First-principles data

SCAN gives cubic PtMg₂ intermetallic (space group Fm3̄m) a V/N of 19.6 Å³/atom.
SevenNet-l3i5 (machine-learned potential) gives ScSi2TaO8 (space group I-4m2) an elastic stiffness constant C44 of 94.14 GPa, a Poisson's ratio (Voigt–Reuss–Hill average) of 0.310, a v_L (polycrystal) of 8.255 km/s, an isotropic aggregate V_S of 4.330 km/s and a Θ_D (elastic) of 655.4 K.
GGA-PBEsol gives rock salt LaP a Voigt–Reuss–Hill shear modulus of 46.58 GPa, a polycrystalline Young's modulus (Hill) of 116.5 GPa, an elastic stiffness constant C11 of 181.3 GPa, an elastic stiffness constant C12 of 26.38 GPa, an elastic stiffness constant C44 of 32.72 GPa and a Poisson's ratio (Voigt–Reuss–Hill average) of 0.251.
PBE+U gives tetragonal gadolinium manganese silicide (GdMnSi₂) (space group I4₁/amd) a lattice parameter along the a axis of 3.973 Å and a cell length c of 34.97 Å.
GGA-PBE gives Pt2SSe3 (space group P3m1) (remark: doubtful: it includes the strain energy of another functional's geometry) a relative energy taking the P3̄m1 atomic ordering with 25% unlike-species pairs as zero of -1.404 meV per atom.
GGA-PBEsol gives orthorhombic lanthanum cobalt oxide (LaCoO₃) (space group Imma) (-1.5% (010) biaxial strain) a net magnetization of 0.25 μ_B/atom. Measurements on LaCoO3 (perovskite, pseudocubic) find a saturation moment per atom of 0.7 μB (10 K, per Co, at 25 kOe in plane; epitaxial film, tensile-strained on SrTiO3/Si(100), SQUID magnetometry).
GGA-PBEsol gives cubic cobalt sulfide (Co₃S₄) (space group Fd3̄m) a V/N of 13.9 Å³/atom. Experiment gives it a volume of 14.84 Å³/atom (diffraction).
GGA-PBE predicts that trigonal Ni₃AuAg₂ intermetallic (space group P3̄m1) (using the Ni₃AuIn₂ cell parameters) has a mean NN distance of 2.685 Å and a mean distance d_avg of the 14 nearest atoms from the Ag site of 2.877 Å.
SevenNet-l3i5+D3(BJ) (machine-learned potential) gives Ca2PbSnF8 (space group P4mm) a minimum optical phonon frequency ω_min at the Γ point (imaginary modes negative) of -96.79 cm^-1.
PET-OMAD-S (machine-learned potential) gives NbN (space group I41md) a B_0 of 294 GPa. Experiment gives NbN (hexagonal epsilon, P63/mmc) a bulk modulus of 373 GPa (ceramic, 300 K, ultrasonic measurements).
GGA-PBE gives rhombohedral calcium cobalt oxide (CaCo₄O₈) (space group R3̄m) (uniaxially strained by +2% along [0001]) (remark: doubtful) a DOS within ~0.4 eV of E_F of 0.550 states/eV per atom.
GGA-PBEsol gives rhombohedral lithium manganese oxide (LiMnO₂) (space group R3m) (remark: not the ground state) a net magnetization of 0.99 μ_B/atom.
CHGNet 0.3.0+D3(BJ) (machine-learned potential) predicts that trigonal magnesium cadmium zinc selenide (Mg₂CdZn₃Se₆) (space group P3m1) (+1% (112̄0) biaxial strain) has a total energy per atom referenced to zero strain of 0.902 meV per atom and an average in-plane stress (tensile positive) of 0.594 GPa.
GGA-PBEsol predicts that monoclinic indium gallium aluminum arsenide (In₂Ga₃AlAs₆) (space group Cm) ((001)-plane biaxial strain: +1.5%, cell clamped out of plane) (remark: doubtful: the gap is so narrow that the bands may be crossed or inverted) has a calculated E_gap of 0.02 eV.
rigid-ion Morse (force field) predicts that tetragonal magnesium zinc oxide (MgZnO₂) (space group I4̄2d) has a B_0 of 136 GPa.
GGA-PBEsol gives trigonal magnesium zinc selenide (MgZn₂Se₃) (space group P3m1) a calculated minimum direct band gap of 1.457 eV.
WC predicts that delta-WN (space group P6̄m2) (+3% (0001) biaxial strain) has a V/N of 10.5 Å³/atom. In experiments on unstrained WN (P-6m2), the volume is 10.23 Å³/atom (diffraction).
GGA-PBE predicts that tetragonal Ca₆PSbCl₆ (space group P4/mmm) has a low-frequency dielectric constant of 13.3.
GGA-PBEsol gives tetragonal CoNiAl₂ intermetallic (space group P4/mmm) (6 GPa) a minimum optical phonon frequency ω_min at the Γ point (imaginary modes negative) of 198.0 cm^-1.
rev-vdW-DF2 predicts that hexagonal-diamond Ge ((0001)-plane biaxial strain: +3.6%, cell clamped out of plane) has a minimum optical phonon frequency ω_min at the Γ point (imaginary modes negative) of 48.31 cm^-1.
SevenNet-0 (machine-learned potential) predicts that BaSrTi2O6 (space group Amm2) has a V/N of 12.9 Å³/atom.
RPBE gives alpha-GaPO₄ (space group P3₁21) (+2% (0001) biaxial strain) (remark: doubtful) a hole effective mass (harmonic mean over directions) of 5.023 mₑ.
WC predicts that LuAlO3 (space group I4/mcm) (remark: doubtful: it includes the strain energy of another functional's geometry) has a formation enthalpy of -3.37 eV atom⁻¹.
r2SCAN+rVV10 predicts that monoclinic Sn₃S₂Se₄ (space group C2/m) (C2/m-type order, 33% pairs of dissimilar atoms) (remark: doubtful: it includes the strain energy of another functional's geometry) has a formation enthalpy of -0.47 eV atom⁻¹.
GGA-PBE predicts that tetragonal Na₂Ti₂Sb₂O (space group I4/mmm) (-2.4% (001) biaxial strain) has a V/N of 20.3 Å³/atom. In the lab, unstrained Na2Ti2Sb2O (I4/mmm) shows a volume of 20.40 Å³/atom (diffraction).
RPBE predicts that monoclinic Ru₂Ni₂SiGe₃ (space group Pm) (remark: doubtful: it includes the strain energy of another functional's geometry) has a formation enthalpy of -0.31 eV atom⁻¹.
GGA-PBEsol predicts that CaCl2-type CaBr₂ (space group Pnnm) (under uniaxial strain of +1% in the [010] direction, other dimensions fixed) has an electron effective mass m* of 0.78 mₑ.
rigid-ion Morse (force field) gives orthorhombic SnSi₃O₈ (space group Pmm2) (uniaxially strained by -2% along [001]) a V/N of 9.2 Å³/atom.
rev-vdW-DF2 gives monoclinic platinum palladium selenide (PtPdSe₄) (space group P2₁/c) (uniaxially strained by -1% along [001]) a total energy per atom referenced to zero strain of 1.176 meV per atom and an applied uniaxial stress (σ > 0 for tension) of -1.675 GPa.
r²SCAN predicts that rhombohedral aluminum oxide (Al₂O₃) (space group R3̄) (under uniaxial strain of +2% in the [0001] direction, other dimensions fixed) has a hole effective mass (harmonic mean over directions) of 2.114 mₑ.
MACE-MPA-0 (machine-learned potential) gives YAg2 (space group I4/mmm) (+1.5% shear strain between [110] and [001]) a total energy per atom referenced to zero strain of 0.501 meV per atom and a τ of 0.490 GPa.
MACE-MPA-0 (machine-learned potential) predicts that orthorhombic hafnium tantalum oxide (HfTa₃O₈) (space group Cmmm) has a Voigt–Reuss–Hill shear modulus of 74.27 GPa and a polycrystalline Young's modulus (Hill) of 205.7 GPa.